Calculated properties

Within r2SCAN, CoRhO3 (space group Pna21) is found to have a total magnetic moment per atom of 0.00 Bohr magnetons per atom.
Within r2SCAN, Si: the Si(001) surface with 1 Si and 4 H added, structure 84ac94 is found to have an energy change from the start of -0.30 eV.
zinc aluminum selenide (space group I-4) was studied in r²SCAN+rVV10, where its calculated band-gap energy equals 2.89 eV. Experiment gives ZnAl2Se4 (I-4) a band gap of 3.52 eV (13 K, optical energy gap).
Within golden rule with model ε(q) on k·p from HSE with spin-orbit coupling, exact exchange interpolated by composition, AlIn3Sb4 deformed to +1.4% strain is found to have a log₁₀ C_n (direct Auger) of -29.03 cm⁶/s and a log₁₀ C_hhe (direct) of -29.34 cm⁶/s.
Within HSE06, magnesium thioaluminate (space group Fd-3m) is found to have a calculated band-gap energy of 3.50 eV. In the lab, MgAl2S4 (Pnma) shows a band gap of 4.14 eV (single crystal, 300 K, optical energy gap).
A P_{S} center in InAlS3 (space group Cc) was studied in r²SCAN, against HSE06's band edges, where its acceptor level above the VBM equals 0.86 eV and its deepest defect transition level, from the nearer of the VBM and CBM equals 0.86 eV.
Within r2SCAN, LaMgSnSb (space group P4/nmm) is found to have a total magnetic moment per atom of 0.00 Bohr magnetons per atom.
Pd2PtSn3 (space group P63/mmc) was studied in r2SCAN, where its total magnetic moment per atom equals 0.00 Bohr magnetons per atom.
Within RPBE, the AcMg2Pd2(103) surface (space group I4/mmm) is found to have a RPBE adsorption energy of CO of -0.74 eV.
Within r²SCAN+rVV10, Hg4SiO4 (space group I41/a) is found to have a volume of 19.2 Å³ per atom.
the BiCdO2Br(100) surface (space group I4mm) (against: water) was studied in r²SCAN+rVV10, where its ionization potential (same functional as the slab calculation) equals 5.17 eV and its EA (slab functional) equals 3.31 eV.
Within r2SCAN, HfZnPN (space group R-3m) is found to have a density of 8.07 g/cm^3, an E_compound − E_competing phases of 40 meV/atom and a cohesive energy per atom of 5.08 eV per atom.
Rh4B (space group Pm-3m) was studied in PBE, where its density equals 10.51 g/cm^3, its E_compound − E_competing phases equals 295 meV/atom, its cohesive energy per atom equals 5.70 eV per atom and its density of states at the Fermi level equals 1.90 per eV per atom.
Within r2SCAN, GdNiIn (space group P-62m) is found to have a heat of formation of -0.51 eV per atom.
Within r2SCAN, the MgNi2Ga(210) surface (space group Fm-3m) (NSP calculation) is found to have a surface energy per unit area of 1.68 J/m^2.
Tb2TiN2S2 (space group Cmce) was studied in r2SCAN, where its volume equals 16.1 Å³ per atom.